Calculated properties

| Crystal | Symmetry | Case | observed | Theory | Remark | net spin moment [μB/atom] |
|---|---|---|---|---|---|---|
| Co3Rh | P-6m2 | -0.5% uniaxial strain along [0001] | - | DFT-LDA | - | 1.28 |
| LiNiSnTb | F-43m | - | - | PBEsol+SOC | - | 1.48 |
| EuPd2Si2 | P4/nmm | - | - | HSEsol | - | 1.41 |
| Sc2FeVO6 | R3 | -1.6% biaxial strain in the (0001) plane | - | DFT (PBEsol) | doubtful | 0.30 |
| Al4Co3 | I4/mmm | -0.75% biaxial strain in the (001) plane | - | rVV10 | - | 0.37 |
| Ti2Mn2Ir2AlGe | P-4m2 | - | - | SCAN+rVV10 | - | 0.11 |
| Ni5Pd2Pt2 | C2/m | - | - | DFT (PBEsol) | - | 0.55 |
| HfNb3Co8Ru4 | Pm-3m | - | - | r2SCAN meta-GGA | - | 1.25 |
| Ni4Pd4Pt | I4/mmm | - | - | HSE06 hybrid DFT | - | 0.61 |
| alpha-Sr2CrO4 | I4/mmm | spins up-up-down | - | HSE03 | - | 0.10 |
| Mg4MnSe4Te | I-4 | - | - | PBEsol0 | - | 0.50 |
| Al2MnNi | P4/mmm | - | Ni0.5Mn0.5Al (alloy, Pm-3m): saturation moment per atom = 0.385 μB (4 K, vibrating sample magnetometry) | HSE06 hybrid DFT | - | 0.88 |